First-principles data

According to DFT-r2SCAN, HfV2Ta6C6 (space group Immm) has a volume of 12.6 Å³ per atom.

At the PET-OMAD-S (machine-learned potential) level, Ni2GeSi (space group P21/m) shows a volume of 12.5 Å³ per atom.

According to PET-MAD-S 1.6 (machine-learned potential), LuCuZnAs2 (space group P3m1) has a volume of 18.7 Å³ per atom.

At the DFT-r2SCAN level, Sc2CoAs (space group Amm2) shows a volume of 17.3 Å³ per atom.

At the DFT-HSE06 level, CaLaRu4Ge4 (space group P4/mmm) shows a volume of 18.3 Å³ per atom.

At the MACE-MPA-0 (machine-learned potential) level, PbZn2O3 (space group Immm) (under 2.5 GPa) shows a volume of 12.9 Å³ per atom.

According to MACE-MPA-0 (machine-learned potential), CrN (space group P63/mmc) has a volume of 8.1 Å³ per atom. Experimentally, CrN (Fm-3m) has a volume of 8.92 Å³/atom (diffraction).

At the SOGGA11 level, MoCoNi2Si5 (space group Imm2) shows a volume of 14.0 Å³ per atom.